First-principles data

Formula & Symmetry & System & Functional & Remark & Result & experiment \\
\hline
β-CdH2O2 & - & - & rev-vdW-DF2 & - & volume per atom 10.0 A^3/atom & CdH2O2 (Cm): volume = 9.85 Å³/atom (diffraction) \\
alpha-MoCl3 & - & Se_Cl defect (site 1 of 2), 1 in 24 & rVV10 & - & cell parameter a 6.147 Å; b-axis length 9.890 Å; unit-cell edge length c 6.299 Å; average distance from the impurity site to the 2 nearest atoms 2.409 Å; ΔV_atom/V_atom 0.722 % & - \\
antifluorite Li2O & - & (111) face, 5.3 Å film & PBE & - & mean nearest-neighbor separation 1.994 Å; film thickness (nucleus to nucleus) 3.937 Å; minimum nearest-neighbour distance 1.988 Å & - \\
TaW3S6Te2 & P3m1 & I_Te defect (9-fold site), 1 in 6 & r2SCAN+D3(BJ) & - & cell parameter a 3.286 Å; unit-cell edge length c 25.66 Å; average distance from the impurity site to the 9 nearest atoms 3.124 Å; ΔV_atom/V_atom 0.573 % & - \\
Ga2AsSb & P3m1 & (11-20) face, 4.2 Å film & PBE & - & EA 3.71 eV & - \\
PtS2 & P-3m1 & sheet, 2 layers & HSE06 & - & E_vac − E_VBM 5.97 eV & - \\
monoclinic ZnWO4 & - & (001) face, 7.5 Å film & PBE & - & E_vac − E_VBM 7.56 eV & - \\
HfPtS4 & P2/m & sheet, 1 layer & r2SCAN+D3(BJ) & doubtful: the cell's symmetry or starting geometry may have kept it from a lower structure & electron band mass 0.37 m_e & - \\
CuAl3 & P-3m1 & (10-10) surface, 7.3 Å film & PBE & - & workfunction 3.88 eV & - \\
Nb6AsP5 & Imm2 & (010) face, 5.0 Å film & PBEsol & - & D(E) averaged from about 0.2 eV below to about 0.2 eV above EF 0.870 states/eV per atom & - \\
B2 AlIr & - & B_i^0 defect, 32-atom cell, Al-rich & PET-OMat-S (machine-learned potential) & - & defect formation enthalpy ΔHf 4.09 eV & - \\
Al2SSe & P-6m2 & - & MACE-MPA-0+D3(BJ) (machine-learned potential) & - & K0 37 GPa & - \\
NaCaLaI6 & P312 & (11-20) face, 11.9 Å film & PET-OMat-S+D3(BJ) (machine-learned potential) & - & specific surface energy 0.30 J/m2 & - \\
TiPtGe2 & Pmn2_1 & (100) face, 5.5 Å film & PET-MAD-S 1.6 (machine-learned potential) & - & specific surface energy 1.41 J/m2 & - \\
SnSiO4 & Cmmm & (010) face, 9.8 Å film & PBE0@PBE & - & theoretical min. direct gap 3.690 eV & - \\
Mg2Zn3S3Se2 & R3m & - & SevenNet-0 (machine-learned potential) & - & elastic tensor component C44 20.00 GPa & - \\
AlB2N2P & Imm2 & - & PBEsol & without LO-TO splitting & top zone-centre optical mode 1246 cm-1 & - \\
NbOI2 & C2 & sheet, 1 layer & HSE06@PBE & - & theoretical band gap Eg 1.64 eV & NbOI2 (C2): optical gap = 1.74 eV (nanostructure, 100 nm, optical absorption) \\
CoCuFe4O8 & F-43m & - & PBEsol & - & heat of formation -1.19 eV per atom & - \\
BeFeCoSi & F-43m & - & PBEsol & - & lowest optical-branch frequency at the BZ center (negative for an imaginary mode) 287.7 cm-1 & - \\
Ti3Sn2Sb2 & C2/m & - & SevenNet-l3i5 (machine-learned potential) & without LO-TO splitting & top zone-centre optical mode 234 cm-1 & - \\
ScIn3Ga2N6 & Cm & - & PBE & - & reciprocal of the direction-averaged inverse hole effective mass 0.329 m_e & - \\
Ag4I3Br & Pm-3m & - & vdW-DF2 & - & volume per atom 31.7 A^3/atom & - \\
TiVSi4 & F222 & - & LDA & - & D(E) averaged from about 0.2 eV below to about 0.2 eV above EF 0.316 states/eV per atom & - \\